Cu3 Pd5 (C2/m, monoclinic)
functional: v2-sregTM
density of electronic states g(E) within roughly 0.4 eV on either side of the Fermi level: 1.221 states/eV per atom

C₆H₄BClF₃AsO₂ (C2/c, monoclinic)
functional: rVV10
CBM effective mass: 3.31 m0

Co7 Pt1 (Fm3̄m, cubic), biaxially strained by +2% in the (001) plane
functional: DFT-LDA
magnetic moment: 1.46 μB per atom

Cd1 Pb3 Se4 (P4/mmm, tetragonal), biaxially strained by -2% in the (100) plane
functional: r2SCAN-L
V/N: 27.6 Å³ per atom

Ag6 Nb1 Zr1 (Amm2, orthorhombic)
functional: HSE06 hybrid DFT
density of electronic states g(E) within roughly 0.4 eV on either side of the Fermi level: 0.500 states/eV per atom

BaSrZnLaTe4 (P2/m)
functional: HISS
V/N: 35.3 Å³ per atom

ZrRuFeAl (F-43m)
functional: DFT (PBEsol)
remark: without LO-TO splitting
highest phonon wavenumber at q = 0 (without LO–TO splitting): 306 cm^-1

Ge2 Pd5 Sr1 (Immm, orthorhombic), under 6 GPa
functional: DFT (PBEsol)
V/N: 16.7 Å³ per atom

Na2MnSnO4 (P2/m), spins alternating (001) planes
functional: DFT (PBEsol)
maximum atom-resolved spin moment: 4.372 μB
E − EFM (FM-initialized reference): -0.79 meV per Mn atom

Re4 Si1 Ta3 (Pmmm, orthorhombic)
functional: r2SCAN+rVV10
density of electronic states g(E) within roughly 0.2 eV on either side of the Fermi level: 0.484 states/eV per atom

B1 Ca1 Pd3 (Pm3̄m, cubic)
functional: r2SCAN meta-GGA
V/N: 15.7 Å³ per atom

N1 O2 Zr6 (P3̄1m, trigonal)
functional: r2SCAN meta-GGA
density of electronic states g(E) within roughly 0.2 eV on either side of the Fermi level: 0.383 states/eV per atom
arithmetic mean of the Voigt and Reuss shear moduli: 102.0 GPa
Hill Young's modulus EH: 255.4 GPa
elastic stiffness coefficient c11: 324.1 GPa
elastic stiffness coefficient c12: 82.66 GPa
elastic stiffness coefficient c13: 102.7 GPa

Co2 Mg2 Si1 (P4/mbm, tetragonal)
functional: SevenNet-l3i5 (machine-learned potential)
V/N: 14.3 Å³ per atom

Cs2 F6 Tc1 (P3̄m1, trigonal)
functional: DFT-LDA
V/N: 16.7 Å³ per atom
measured: volume = 18.66 Å³/atom (200 K, diffraction)

As1 F6 Li1 Rb2 (Fm3̄m, cubic), uniaxial [001] strain of -1.2%
functional: PET-OMat-S+D3(BJ) (machine-learned potential)
V/N: 14.9 Å³ per atom

Cu2 Sb1 Y1 (P6₃/mmc, hexagonal)
functional: PET-OMat-S (machine-learned potential)
softest optical mode frequency at q = 0 (negative if unstable): 74.50 cm^-1

Y2TeO6 (I-42m)
functional: DFT (PBEsol)
V/N: 14.1 Å³ per atom
measured: Y2TeO6 (P212121): volume = 13.08 Å³/atom (293 K, diffraction)

Ag3 Al3 Ba2 Sr1 Y3 (Imm2, orthorhombic)
functional: SevenNet-0 (machine-learned potential)
V/N: 28.5 Å³ per atom

Ag1 Br6 Pt1 (C2/m, monoclinic)
functional: mBEEF
remark: doubtful: it includes the strain energy of another functional's geometry
ΔHf: -0.36 eV per atom

HfTi3Bi2P2 (P3m1)
functional: HSE12s
density of electronic states g(E) within roughly 0.2 eV on either side of the Fermi level: 0.265 states/eV per atom

C2 Cr1 Mo1 (P6̄m2, hexagonal)
functional: HSEsol
B0: 405 GPa

Co4 Nb1 Ti5 (P4/mmm, tetragonal)
functional: r2SCAN meta-GGA
V/N: 14.2 Å³ per atom

P2 Ti2 W1 (P4/mbm, tetragonal), in the Ti₂WB₂ lattice
functional: PET-MAD-S 1.6 (machine-learned potential)
B0: 425 GPa

B2 Fe1 Ir1 La1 (I4̄m2, tetragonal), in the ScIrFeB₂ lattice
functional: r2SCAN+rVV10
density of electronic states g(E) within roughly 0.2 eV on either side of the Fermi level: 0.629 states/eV per atom

orthorhombic Ti₃Sn
functional: optPBE-vdW
density of electronic states g(E) within roughly 0.2 eV on either side of the Fermi level: 0.980 states/eV per atom

C1 N1 Nb2 W2 (P3m1, trigonal)
functional: HSE06 hybrid DFT
remark: doubtful: it includes the strain energy of another functional's geometry
ΔHf: -0.36 eV per atom

Al1 In2 N2 P1 (P3m1, trigonal)
functional: RPA@r2SCAN
ΔHf: -0.27 eV per atom

S2 Sb3 Te1 (P3̄m1, trigonal)
functional: rev-vdW-DF2
V/N: 27.7 Å³ per atom

Ho1 Po1 (I4/mmm, tetragonal)
functional: PBEsol+U
magnetic moment: 0.00 μB per atom

Ca1 I1 O6 Tl1 (P312, trigonal)
functional: PBEsol+D3(BJ)
remark: doubtful: it includes the strain energy of another functional's geometry
ΔHf: -1.13 eV per atom

Xe (Im-3m), at 3 GPa
functional: rVV10
V/N: 43.5 Å³ per atom

Al3 B2 In2 P7 (R3m, rhombohedral)
functional: r2SCAN meta-GGA
CBM effective mass: 0.18 m0